Computed values

## trigonal SnZr3SSe7 [No. 156]
r²SCAN+rVV10 results
reciprocal of the direction-averaged inverse hole effective mass: 0.310 m0

## trigonal Ta2CO [No. 156]
r²SCAN+D3(BJ) results
c-axis resistivity–mean free path product: 104.6 10⁻¹⁶ Ω m²

## monoclinic ordered Y3GeTe1.5Se0.5 [No. 5]
r²SCAN results
cell volume per atom: 27 Å3/atom

## tetragonal In2CO [No. 115]
PET-OMat-S (machine-learned potential) results
single-crystal elastic constant C44: 65.72 GPa
Hill-averaged Poisson ratio: 0.286
polycrystalline P-wave velocity: 4.999 km/s
isotropic aggregate VS: 2.737 km/s
Debye temperature ΘD from the average sound velocity: 354.8 K

## trigonal Rb3BrI2 [No. 164]
SevenNet-l3i5 (machine-learned potential) results
arithmetic mean of the Voigt and Reuss shear moduli: 3.40 GPa
Hill-averaged Young's modulus: 9.19 GPa
single-crystal elastic constant C11: 14.09 GPa
single-crystal elastic constant C12: 6.44 GPa
single-crystal elastic constant C13: 9.43 GPa
single-crystal elastic constant C33: 13.16 GPa

## L12 Mn3Ge [Pm-3m]
HSE06 results
net magnetization: 3.2 μB per atom
measured: Mn3Ge (D0_22, I4/mmm): saturation moment per atom = 0.23 μB (298 K, composition Mn3.4Ge)

## tetragonal MoInZn2 [No. 123]
PET-OMat-S (machine-learned potential) results
remark: doubtful: the cell is unstable against strain in DFT
single-crystal elastic constant C11: 154.4 GPa
single-crystal elastic constant C12: 68.45 GPa
single-crystal elastic constant C13: 39.15 GPa
single-crystal elastic constant C33: 95.25 GPa
single-crystal elastic constant C44: -49.42 GPa

## orthorhombic MnCoRuSn [No. 47]
GGA-PBEsol results
net magnetization: 1.0 μB per atom

## orthorhombic Ti3Au2NiInAl2 [No. 38]
HSE06 results
cell volume per atom: 16 Å3/atom

## VGaF6 [R-3], +1.5% biaxial strain in the (0001) plane
r²SCAN results
calculated bandgap energy: 1.1 eV

## trigonal TlCdInBr6 [No. 149]
LDA results
remark: doubtful: it relaxed to a cell whose proportions differ from the given one's by over 8%
formation energy per atom: -1.3 eV/atom

## monoclinic HfSnTiSe6 [No. 8]
r²SCAN+D3(BJ) results
average distance d_avg from Hf to the 6 nearest atoms: 2.665 Å
average distance d_avg from Sn to the 6 nearest atoms: 2.696 Å

## L12 TiPt3 [Pm-3m], +1% uniaxial strain along [111]
EAM (force field) results
minimum optical phonon frequency ω_min at the Γ point (imaginary modes negative): 89.50 cm^-1

## Hf2CoZnGe2 [P3m1]
r²SCAN+rVV10 results
calculated bandgap energy: 0.0 eV

## monoclinic Na2HgSiSeTe3 [No. 8]
GGA-PBEsol results
formation energy per atom: -0.4 eV/atom

## ZrCuAg2 [I-4m2]
r²SCAN results
density ρ: 9.059 g cm⁻³
avg. NN distance rNN: 2.804 Å
lattice parameter a: 4.579 Å
c-axis length: 6.478 Å
average Cu-site bond length (12 nearest neighbors): 2.949 Å

## trigonal Ti5MoC3N3 [No. 156]
GGA-PBEsol results
remark: without LO-TO splitting
highest-frequency Γ mode without LO–TO splitting: 698 cm^-1

## hexagonal RbCaCO3F [No. 187]
r²SCAN results
formation energy per atom: -2.6 eV/atom

## zinc-blende ZnO, ε_[001] = -2.4%, uniaxial
HSE06 results
calculated direct gap Eg,dir: 2.331 eV
strain energy Es: 1.294 meV atom⁻¹
uniaxial stress (tension positive): -1.383 GPa
measured: unstrained ZnO (zinc blende, F-43m): band gap = 3.27 eV

## tetragonal ordered LiCl0.5Br0.5 [No. 115], at 0.5 gigapascals
LDA results
calculated direct gap Eg,dir: 4.921 eV

## triclinic MgGa2S3Se [No. 1]
r²SCAN results
remark: without LO-TO splitting
highest-frequency Γ mode without LO–TO splitting: 360 cm^-1

## rhombohedral InB4NP4 [No. 160]
r²SCAN results
me*: 0.38 m0

## orthorhombic YCu3Ga2 [No. 65]
PET-MAD-S 1.6 (machine-learned potential) results
remark: without LO-TO splitting
highest-frequency Γ mode without LO–TO splitting: 276 cm^-1

## In2AsN [P4/mmm]
PET-OMat-S (machine-learned potential) results
minimum optical phonon frequency ω_min at the Γ point (imaginary modes negative): -191.4 cm^-1

## monoclinic NaTaOCl4 [No. 5], biaxial ε∥ = -0.8%, (100) plane
r²SCAN+D3(BJ) results
minimum optical phonon frequency ω_min at the Γ point (imaginary modes negative): 37.35 cm^-1

## orthorhombic ordered Rb0.5K0.5Sr0.25Ca0.75Sb [No. 42]
GGA-PBEsol results
remark: doubtful: two programs disagree under PBEsol
reciprocal of the direction-averaged inverse hole effective mass: 1.060 m0

## monoclinic PtSeBr2 [No. 11]
HSEsol results
calculated bandgap energy: 1.9 eV

## L12 FePd3 [Pm-3m], +3% biaxial strain in the (110) plane
r²SCAN results
remark: without LO-TO splitting
highest-frequency Γ mode without LO–TO splitting: 227 cm^-1

## monoclinic MgGa4O7 [No. 15], at 1.5 gigapascals
r²SCAN results
remark: without LO-TO splitting
highest-frequency Γ mode without LO–TO splitting: 805 cm^-1

## orthorhombic TiInSn [No. 63]
r²SCAN results
calculated bandgap energy: 0.0 eV

## cubic aluminum nitride [No. 216], ε_[111] = +0.75%, uniaxial
PET-OMat-S (machine-learned potential) results
cell volume per atom: 11 Å3/atom
measured: unstrained AlN (P63mc): volume = 10.43 Å³/atom (diffraction)

## monoclinic Pb4SnS5 [No. 12]
GGA-PBEsol results
arithmetic mean of the Voigt and Reuss shear moduli: 33.19 GPa
Hill-averaged Young's modulus: 83.94 GPa
Hill-averaged Poisson ratio: 0.264
polycrystalline P-wave velocity: 3.776 km/s
isotropic aggregate VS: 2.137 km/s
Debye temperature ΘD from the average sound velocity: 241.0 K